K2BeO2 (P21/c), (010) surface, 11.5 Å film
functional: HSE06 hybrid DFT
electron affinity χ: 1.1 eV

NbPdSi (#189)
functional: HSE12s
calculated energy gap: 0.0 eV

InGaAl10Sb2As10 (#42)
functional: DFT (PBEsol)
volume per atom: 24 Å³/atom

CoNi5Ge2 (#55), Si at the Ge position, 1 of 8 replaced
functional: DFT-LDA
remark: doubtful: it includes the strain energy of another functional's geometry
substitution energy: -1.0 eV

Ta3V3SiGe2 (#189)
functional: DFT-LDA
DOS near EF (about ±0.4 eV): 0.954 states/eV per atom
spin polarisation of the electronic states near the Fermi level: -2.60 %
largest atomic spin magnetic moment: 0.486 μB

D022 VAl3, (100) face, d_slab = 7.5 Å
functional: DFT-LDA
remark: doubtful: it includes the strain energy of another functional's geometry
surface formation energy: 2.3 J/m^2

SnTe (P63/mmc), (10-10) surface, 11.2 Å film
functional: mBEEF
remark: doubtful: it includes the strain energy of another functional's geometry
surface formation energy: 0.2 J/m^2

Sn2GeS2Se4, sheet
functional: TASK
electron affinity χ: 5.2 eV

SrSn2Te3 (Immm), (010) surface, 9.6 Å film
functional: HSEsol
electron affinity χ: 3.4 eV

YAg (#166)
functional: DFT (PBEsol)
volume per atom: 23 Å³/atom
experimental value: YAg (Pm-3m): volume 23.70 Å³/atom (diffraction)

CaNi2Ga (P63/mmc), (10-10) surface, 3.5 Å film
functional: r2SCAN meta-GGA
electron work function: 3.0 eV

CaMnNiP2 (#119), (100) face, d_slab = 5.7 Å
functional: DFT-LDA
DOS near EF (about ±0.2 eV): 0.708 states/eV per atom
spin polarisation of the electronic states near the Fermi level: 0.38 %
largest atomic spin magnetic moment: 1.737 μB

MgBi2O6 (P42/mnm), Nb substituting for Mg, 1 in 4
functional: vdW-DF-cx
remark: doubtful
total spin moment per cell: 0.000 μB
largest atomic spin magnetic moment: 0.000 μB

GaAlSe3 (#36), 2D form, number of layers: 1
functional: TASK
electron affinity χ: 3.2 eV

Au6CuAl2 (#69), (001) face, d_slab = 12.4 Å
functional: HSE06 hybrid DFT
remark: doubtful: it includes the strain energy of another functional's geometry
surface formation energy: 1.0 J/m^2

Hf4NO (#2)
functional: BEEF-vdW
DOS near EF (about ±0.4 eV): 0.468 states/eV per atom

ScInMnSe3 (#63), (110) face, d_slab = 3.7 Å
functional: HSE06 hybrid DFT
remark: not the ground state
net magnetization: 0.8 Bohr magnetons per atom

TaPt (#123)
functional: optB86b-vdW
DOS near EF (about ±0.2 eV): 0.559 states/eV per atom
Fermi velocity averaged over the Fermi surface: 6.424 10⁵ m/s

AuAg5 (P4/mmm)
functional: HSE06 hybrid DFT
remark: doubtful: it includes the strain energy of another functional's geometry
enthalpy of formation: 0.0 eV per atom

AuNiBi2 (#164), neutral Bi-on-Ni antisite defect, 36-atom supercell
functional: DFT-LDA
DOS near EF (about ±0.4 eV): 0.458 states/eV per atom

W3MoGe2Si6 (C2/m)
functional: r²SCAN+SOC
DOS near EF (about ±0.4 eV): 0.122 states/eV per atom

LuAlO3 (#62), (001) face, d_slab = 10.2 Å
functional: r2SCAN meta-GGA
mean nearest-neighbour distance: 1.941 angstrom
film thickness t from the outermost nuclear positions: 9.379 angstrom
minimum atomic pair distance r_min: 1.828 angstrom

Nb4AlC3 (#194)
functional: BLYP
DOS near EF (about ±0.4 eV): 0.318 states/eV per atom

Sr2SI2 (C2/m)
functional: r²SCAN+D3(BJ)
bulk modulus K: 19 GPa

ScInN2 (#156), Al at the Sc position (site 2 of 2), 1 of 8 replaced
functional: N12-SX
calculated largest energy gap near the Fermi level: 2.261 eV
calculated electronic gap between occupied and empty levels: 2.261 eV

Yb5Si3 (#193)
functional: r2SCAN meta-GGA
lattice constant a: 8.509 angstrom
c-axis lattice parameter: 6.418 angstrom
mass per unit volume: 7.835 g/cm^3
mean nearest-neighbour distance: 2.941 angstrom
minimum atomic pair distance r_min: 2.885 angstrom
experimental value: a = 8.23, c = 6.19 Å (Mn5Si3 type), density 8.682 g/cm³ (X-ray)

IrIn3 (#62)
functional: DFT (PBEsol)
volume per atom: 21 Å³/atom

Cs2LiSb (Cmcm)
functional: vdW-DF-C09
remark: doubtful: it includes the strain energy of another functional's geometry
enthalpy of formation: -0.6 eV per atom

TiCoAl (#107), (100) face, d_slab = 5.6 Å
functional: r2SCAN meta-GGA
net magnetization: 0.6 Bohr magnetons per atom

BaMoSbO6 (P312), (11-20) surface, 8.1 Å film
functional: r2SCAN meta-GGA
surface formation energy: 0.6 J/m^2

K2ZnO2 (#72), neutral Li at an interstitial site, 30-atom supercell
functional: r²SCAN+D4
calculated largest energy gap near the Fermi level: 2.331 eV
calculated electronic gap between occupied and empty levels: 0.000 eV

MgHg3Zn2S6 (#8), neutral S monovacancy (next to 3 Hg and 1 Zn), 36-atom supercell
functional: HSE12
calculated largest energy gap near the Fermi level: 2.500 eV
calculated electronic gap between occupied and empty levels: 2.500 eV